Computed values

HfSSe, nanosheet, two layers, turned 180°, S over S by rSCAN -> theoretical electronic band gap 0.96 eV
ordered Sn0.5Si0.25Ge0.25C (P3m1, trigonal), 2 + 2 superlattice by HSE06@PBE -> theoretical electronic band gap 2.00 eV
cobalt(IV) oxide, nanosheet, two layers, turned 180°, O over O by r2SCAN+rVV10 -> theoretical electronic band gap 0.00 eV
Bi2Se2Te, sheet, two layers, parallel, Se over Se by HSE06@PBE -> theoretical electronic band gap 1.44 eV
Na6BiP (P-6m2, hexagonal), 1 + 1 superlattice by HSE06+D3(BJ) -> theoretical electronic band gap 0.36 eV
ZrS2, sheet, two layers, turned 180°, S over S by LDA+SOC -> theoretical electronic band gap 0.77 eV
InSe, sheet, two layers, parallel, Se over a hollow by HSE06 -> theoretical electronic band gap 1.75 eV
Hf2Zr2H7O (Cmm2), 1 + 1 superlattice by PBE -> theoretical electronic band gap 0.00 eV
TiSnO4 (P-421m, tetragonal), 2 + 2 superlattice by LDA -> theoretical electronic band gap 1.62 eV
cuprite-type disilver oxide by HSE06 -> theoretical electronic band gap 1.10 eV [experimental value: band gap = 1.34 eV (powder, UV-Vis diffuse reflectance)]
ordered Sn0.5Ge0.5S0.75SeTe0.25 (P3m1, trigonal), 4 + 4 superlattice by r2SCAN+D3(BJ) -> theoretical electronic band gap 0.00 eV
CsSnIClBr (Pmmm, orthorhombic), 1 + 1 superlattice by MS2 -> theoretical electronic band gap 0.32 eV